| compound | space group | system | functional | result | lab value |
|---|---|---|---|---|---|
| monoclinic K<sub>2</sub>TeI<sub>2</sub>Cl<sub>4</sub> | No. 12 | - | DFT-r2SCAN | electronic dielectric constant 3.73 | - |
| roquesite (copper indium disulfide) | - | temperature: 300 | self-consistent phonons (a learned potential corrected by r2SCAN, on DFT's structure as the potential relaxed it when warm) | minimum static SCPH frequency in the supercell at 300 K with a machine-learned potential corrected to r2SCAN 34 1/cm; static frequency of the softest cell-doubling mode at 300 K (SCPH, r2SCAN-corrected potential) 50 1/cm; static-limit frequency of the softest q = 0 optical phonon at 300 K from SCPH with a machine-learned force field corrected to r²SCAN 67 1/cm; SCPH static frequency of the lowest Γ-point optical mode (if polar) at 300 K with an r2SCAN-corrected MLIP 67 1/cm; degree of anharmonicity at 300 K (SCPH, machine-learned potential corrected to r2SCAN) 0.28; V(300 K) from SCPH with an ML potential corrected to r²SCAN 21.42 Å3/atom | volume = 21.04 Å³/atom (diffraction) |
| tetragonal KVBr<sub>6</sub> | No. 82 | - | DFT-r2SCAN | electronic dielectric constant 8.41 | - |
| rhombohedral LaMoN<sub>3</sub> | No. 161 | - | DFT-HSE06 | calculated smallest direct gap 2.35 eV | - |
| Ho5Ru2Cu3 | R-3m | - | DFT-r2SCAN | average volume per atom 19.6 Å3/atom | - |
| trigonal RbNb<sub>3</sub>S<sub>6</sub> | No. 164 | - | DFT-r2SCAN | average volume per atom 25.3 Å3/atom | - |
| BaCuP | P63/mmc | - | DFT-r2SCAN | average volume per atom 23.3 Å3/atom | - |
| monoclinic Cd<sub>2</sub>P<sub>3</sub>I | No. 15 | - | the Wannier-Mott model (on r2SCAN's masses and permittivity) | exciton radius in the hydrogenic Wannier-Mott model 23.8 Å; exciton binding energy in the hydrogenic Wannier model 0.033 eV | - |
| K2WO4 | C2/m | - | DFT-r2SCAN | electronic dielectric constant 2.53; lowest optical phonon frequency ω<sub>opt</sub>(Γ) 36 1/cm; maximum zone-center phonon frequency with LO-TO splitting 942 1/cm | - |
| InS | Pnnm | element: In | PBEsol, harmonic | lowest q = 0 optical phonon frequency ω calculated with PBEsol (imaginary frequencies given as negative) 41 1/cm; PBEsol wavenumber of the highest mode at q = 0 with no LO-TO correction 318 1/cm; PBEsol-calculated frequency of the lowest-lying cell-doubling phonon (negative for an unstable mode) 29 1/cm; GGA-PBEsol frequency of the leading phonon instability (negative, 0 if absent) 0 1/cm; ω<sub>max</sub> (PBEsol phonons) 318 1/cm; ⟨ω<sub>ph</sub>⟩ from PBEsol 170 1/cm | highest zone-centre phonon = 317.6 cm⁻¹ (single crystal, 300 K, Raman scattering) |
| rhombohedral Ba<sub>2</sub>PdTe | No. 166 | - | r2SCAN+rVV10 | net magnetic moment μ 0.00 μB per atom | - |
| tetragonal barium dioxide | No. 139 | - | DFT-r2SCAN | m<sub>h</sub>* along the heaviest direction 5.81 m_e; energy separation to the next band at the valence band maximum 0.00 eV; smallest splitting between the lowest and next conduction bands near the conduction band minimum 1.69 eV; minimum splitting between the top two valence bands near the VBM 0.00 eV; abs(E<sub>c</sub>↑ − E<sub>c</sub>↓) 0.00 eV; depth of the highest opposite-spin valence state below the valence band maximum 0.00 eV | - |
| cubic Sr<sub>4</sub>NiHg | No. 216 | wavelength: 633, thickness: 10 | DFT-r2SCAN | average C<sub>abs</sub>/V of a small sphere in water (λ = 400–700 nm) 34.7 μm² per μm³; average C<sub>abs</sub>/V of a small sphere in water (λ = 700–1350 nm) 6.4 μm² per μm³; average interband ε<sub>2</sub> from 800 to 2500 nm 31.0 | - |
| orthorhombic Hg(SCN)Cl | No. 62 | - | r2SCAN+rVV10 | net magnetic moment μ 0.00 μB per atom | - |
| LiScMo2O8 | P-3m1 | - | DD-r2SCANH with spin-orbit coupling | bandgap difference (lowest direct − fundamental, DD-r2SCANH) 0.02 eV | - |
| tetragonal HgBeBr<sub>4</sub> | No. 112 | - | HSE06+D3 | net magnetic moment μ 0.00 μB per atom | - |
| monoclinic ordered HfGeTe<sub>2.5</sub>Se<sub>0.5</sub> | No. 8 | - | r2SCAN with spin-orbit coupling | VBM spin splitting (r2SCAN) 3 meV; r2SCAN-calculated Rashba SOC parameter α of the VB edge 0.16 eV Å; r2SCAN share of the spin texture along one axis near the VBM 96 %; overall weight of one spin axis in the VB-edge spin texture with the r2SCAN meta-GGA 91 %; CB-edge spin splitting Δ<sub>c</sub> from r2SCAN 0.000 meV | - |
| Sb4Te2Se | R-3m | - | DFT (LDA) | formation energy -0.12 eV atom⁻¹ | - |
| orthorhombic KBa<sub>2</sub>Ge<sub>2</sub>Cl | No. 65 | wavelength: 633, thickness: 10 | DFT-r2SCAN | CIELAB chroma 7; α<sub>sol</sub> (flat surface) 68 %; luminous transmittance in daylight (10 nm film) 49 %; bandwidth of hyperbolic dispersion 0.08 eV; polarization-dependent reflectance difference (633 nm) 17 points | - |
| monoclinic Ga<sub>2</sub>CrS<sub>4</sub> | No. 12 | - | r2SCAN+rVV10 | m<sub>h</sub>* along the heaviest direction 8.51 m_e; energy separation to the next band at the valence band maximum 1.38 eV; smallest splitting between the lowest and next conduction bands near the conduction band minimum 0.17 eV; minimum splitting between the top two valence bands near the VBM 1.23 eV | - |
| monoclinic Ba<sub>2</sub>YCl<sub>7</sub> | No. 14 | - | r2SCAN+rVV10 | average volume per atom 27.5 Å3/atom | - |
| rhombohedral RbGa<sub>7</sub> | No. 166 | - | r2SCAN+rVV10 | calculated electronic band gap 0.00 eV | - |
| orthorhombic Ge<sub>5</sub>Si | No. 44 | - | DFT-HSE06 | formation energy 0.01 eV atom⁻¹ | - |
| hexagonal Zr<sub>3</sub>N<sub>2</sub>S | No. 194 | - | r2SCAN+rVV10 | formation energy -1.92 eV atom⁻¹ | - |